Calculated properties

wurtzite MgO (P63mc), on the lattice of ZnO / BLYP+D3(BJ) / calculated bandgap energy: 3.74 eV; vs measured: unstrained MgO (Fm-3m): band gap = 7.83 eV
bismuth telluride (Bi₂Te₃) (R-3m), biaxial ε∥ = +1%, (0001) plane / HSEsol / calculated bandgap energy: 0.44 eV; vs measured: unstrained Bi2Te3 (rhombohedral tetradymite, R-3m): band gap = 0.13 eV (earlier experiments)
ordered WSe₁.₅S₀.₅ (Cm), biaxial ε∥ = +0.8%, (001) plane / HSE06@PBE / calculated bandgap energy: 1.39 eV
B₂AsSb (P3m1) / PBE0 / calculated bandgap energy: 1.90 eV
In3Al2P5 (I-4m2), -2% biaxial strain in the (001) plane / DFT (PBEsol) / calculated bandgap energy: 1.23 eV; vs measured: In3Al2P5 (alloy, P63mc): band gap = 2.23 eV (nanostructure, 300 K, photoluminescence)
Zn₃Sc₂Sb₄ (P-43m), P = 1 GPa / DFT (PBE) / calculated bandgap energy: 0.57 eV
ordered InP₀.₅As₀.₅ (Pmn2₁) / SCAN / calculated bandgap energy: 0.44 eV
ordered HfSn₀.₅Ge₀.₅O₄ (C2/m) / DFT (r2SCAN) / calculated bandgap energy: 2.31 eV
MgZnO2 (P3m1) / GW (G0W0@PBE) / calculated bandgap energy: 3.50 eV; vs measured: MgZnO2 (alloy, P63mc): band gap = 4.5 eV (film)
PbSnO2 (P4mm), +3.6% biaxial strain in the (001) plane, other dimensions held / HSE06@PBE / calculated bandgap energy: 1.84 eV
ScAgSe₂ (I4₁/amd) / vdW-DF-cx / calculated bandgap energy: 0.26 eV
ordered KTa₀.₅Nb₀.₅O₃ (P4/mmm), uniaxial strain ∥ [100]: +4.5% / DFT (PBEsol) / calculated bandgap energy: 1.52 eV; vs measured: unstrained KTa0.5Nb0.5O3 (alloy): band gap = 3.6 eV
GaCl (R-3m) / PBE+D3(BJ) / calculated bandgap energy: 1.58 eV
CoFe (Pm-3m), +1% uniaxial strain along [111] / RPBE / calculated bandgap energy: 0.00 eV; vs measured: unstrained CoFe (phase not stated): band gap = 0 eV (metallic, no gap)
Al₁₀WNb (P312), biaxial ε∥ = -1.5%, (0001) plane / DFT (PBEsol) / calculated bandgap energy: 0.00 eV
Zr₂GeO₆ (I4/mmm) / HSEsol / calculated bandgap energy: 1.03 eV
zinc oxide (ZnO), strained +3.6% in shear between [0001] and [11-20] / HSE06@PBE / calculated bandgap energy: 2.42 eV; vs measured: unstrained ZnO (wurtzite, P63mc): band gap = 3.2 eV
ZnAgMn₆N₂ (P4/mmm), [100] axis strained by +2.4%, remaining dimensions unchanged / DFT (PBEsol) / calculated bandgap energy: 0.00 eV
MnCrO₄ (P2₁/m), uniaxial strain ∥ [001]: +1.6% / DFT (PBEsol) / calculated bandgap energy: 0.00 eV
ordered Mo₀.₅W₀.₅S₂ (P-6m2), P = 1 GPa / PBE+D3(BJ) / calculated bandgap energy: 0.72 eV; vs measured: Mo0.5W0.5S2 (alloy, P63/mmc) at ambient pressure: band gap = 1.4 eV (photoluminescence at ambient conditions)
ordered Hf₀.₅Zr₀.₅GeO₄ (P422), (001) biaxial strain, ε∥ = +2.4%, ε⊥ = 0 / HSE06@PBE / calculated bandgap energy: 5.53 eV
AlScSb₂ (P4/mmm) / hybrid DFT (HSE06) / calculated bandgap energy: 0.00 eV
SnAs2CSe5 (P3m1) / hybrid DFT (HSE06) (remark: doubtful: the gap is so narrow that the bands may be crossed or inverted) / calculated bandgap energy: 0.12 eV
ordered Ge₀.₅Si₀.₅O₂ (C2), biaxial ε∥ = -0.8%, (001) plane / HSE06@PBE / calculated bandgap energy: 6.46 eV